First-principles data

crystal	space group	system	method	remark	result	lab value
As1 Ga4 P2 Sb1	I-4	-	DFT (PBEsol)	-	lattice parameter a 5.663 angstrom; c lattice constant 11.27 angstrom	-
Cl6 K1 Rb1 Ti1	F-43m	Sn at the Ti position (Sn_Ti), 1 in 4	DFT (PBEsol)	-	lattice parameter a 9.836 angstrom; mean distance between the dopant and its 6 nearest neighbours 2.439 angstrom; volume change per atom 1.668 %	-
orthorhombic BaPbO3	-	-	DFT (PBE)	-	lattice parameter a 6.132 angstrom; lattice parameter b 8.678 angstrom; c lattice constant 6.218 angstrom	a = 6.007, b = 8.476, c = 6.063 Å (diffraction, on the paper's own axes)
Cd1 Mg2 Te4 Zn1	Cm	In at the Mg position (In_Mg) (site 2 of 2), 25% In	DFT (r2SCAN)	doubtful	lattice parameter a 16.84 angstrom	-
Al3 As1 P2	P3m1	under -1.2% of biaxial strain in the (0001) plane ({111} on the underlying cubic axes)	DFT (PBEsol)	-	lattice parameter a 3.870 angstrom; c lattice constant 9.660 angstrom	-
Se4 Ta1 W1	P-6m2	Cl at the Se position (Cl_Se) (next to 3 W), under +0.5% of biaxial strain in the (0001) plane, 1 in 16	PBE+D3(BJ)	-	lattice parameter a 3.380 angstrom; c lattice constant 12.33 angstrom; mean distance between the dopant and its 3 nearest neighbours 2.493 angstrom; volume change per atom -1.379 %	-
SnSi2Ge3	P3m1	Al substituting for Sn, 1 in 4	DFT (PBEsol)	-	lattice parameter a 4.033 angstrom; c lattice constant 9.950 angstrom; mean distance between the dopant and its 4 nearest neighbours 2.439 angstrom; volume change per atom -1.657 %	-
C2 Nb1 Si2 Ti3	Pmm2	-	DFT (PBEsol)	-	lattice parameter a 2.957 angstrom; lattice parameter b 5.648 angstrom; c lattice constant 6.469 angstrom	-
S1 Se3 Ta1 W1	P3m1	-	rev-vdW-DF2	-	lattice parameter a 3.344 angstrom; c lattice constant 12.79 angstrom	-
Ge1 O8 Ti1 Zr2	Pmmm	La at the Zr position (La_Zr) (site 1 of 2), 16.7% La	DFT (PBE)	-	lattice parameter a 3.180 angstrom; lattice parameter b 6.663 angstrom; c lattice constant 6.820 angstrom; mean distance between the dopant and its 6 nearest neighbours 2.324 angstrom; volume change per atom 3.076 %	-
Hf2 K1 La1 O6	I-42m	-	DFT (r2SCAN)	-	lattice parameter a 5.702 angstrom; c lattice constant 8.307 angstrom	-
Zn6S5Se	Cm	P substituting for S (site 1 of 5), 1 in 10	DFT (PBE)	-	lattice parameter a 20.24 angstrom; lattice parameter b 3.872 angstrom; c lattice constant 6.738 angstrom; mean distance between the dopant and its 4 nearest neighbours 2.328 angstrom; volume change per atom 0.137 %	-
Al1 Cu2 Ga1 O4	P-3m1	Ge at the Al position (Ge_Al), 1 in 4	DFT (PBEsol)	-	lattice parameter a 2.933 angstrom; c lattice constant 11.46 angstrom; mean distance between the dopant and its 6 nearest neighbours 1.988 angstrom; volume change per atom 2.363 %	-
chalcopyrite ZnGeAs2	-	under +3% of biaxial strain in the (001) plane	DFT (PBEsol)	-	lattice parameter a 5.829 angstrom; c lattice constant 10.87 angstrom	unstrained ZnGeAs2 (I-42d): a = 5.671, c = 11.153 Å (experimental value quoted from earlier work)
C2 Hf1 Si1	R3m	-	DFT (PBE)	-	lattice parameter a 3.310 angstrom; c lattice constant 16.79 angstrom	-
Y3Sc4N7	R3m	Zr substituting for Y (site 3 of 3), 1 in 9	DFT (r2SCAN)	-	lattice parameter a 3.295 angstrom; c lattice constant 56.41 angstrom; mean distance between the dopant and its 6 nearest neighbours 2.273 angstrom; volume change per atom -1.100 %	-
Au1 Ni5 Zn6	Pmmm	Al at the Ni position (Al_Ni) (next to 4 Ni and 8 Zn), 1 in 10	DFT (PBEsol)	-	lattice parameter a 3.503 angstrom; lattice parameter b 5.325 angstrom; c lattice constant 7.945 angstrom; mean distance between the dopant and its 12 nearest neighbours 2.599 angstrom; volume change per atom 1.954 %	-
Co3 Ni1 Si8	I4/mmm	Ge at the Si position (Ge_Si), 6.25% Ge	DFT (PBEsol)	-	lattice parameter a 5.337 angstrom; c lattice constant 10.68 angstrom; mean distance between the dopant and its 4 nearest neighbours 2.344 angstrom; volume change per atom 0.927 %	-
Rh3 Te2	Cmcm	Br at the Te position (Br_Te) (7-fold site), 25% Br	DFT (PBEsol)	doubtful	lattice parameter a 3.655 angstrom; lattice parameter b 12.20 angstrom; c lattice constant 7.800 angstrom; mean distance between the dopant and its 7 nearest neighbours 2.637 angstrom	-
SnSiGe2	I-42d	Sb substituting for Ge, 1 in 16	DFT (r2SCAN)	-	lattice parameter a 5.903 angstrom; c lattice constant 11.55 angstrom; mean distance between the dopant and its 4 nearest neighbours 2.720 angstrom; volume change per atom 2.184 %	-
HfGeO4	Cmmm	Ag substituting for Ge, 1 in 4	DFT (PBE)	-	lattice parameter a 6.589 angstrom; lattice parameter b 6.714 angstrom; c lattice constant 3.138 angstrom; mean distance between the dopant and its 6 nearest neighbours 2.131 angstrom; volume change per atom 2.712 %	-
In	-	slab cut parallel to the (001) plane, about 12 Å thick	DFT (PBE)	-	lattice parameter a 3.810 angstrom; average distance from each atom to its closest neighbor 3.256 angstrom; height difference Δz between the highest and lowest atoms 9.193 angstrom	-
LiPdGa2	Fm-3m	Co substituting for Pd, 1 in 8	DFT (PBEsol)	-	lattice parameter a 6.063 angstrom; mean distance between the dopant and its 8 nearest neighbours 2.520 angstrom; volume change per atom -1.606 %	-
elpasolite Cs2NaScCl6	-	Ti at the Sc position (Ti_Sc), 1 in 4	DFT (PBEsol)	-	lattice parameter a 10.38 angstrom; mean distance between the dopant and its 6 nearest neighbours 2.414 angstrom; volume change per atom -0.756 %	-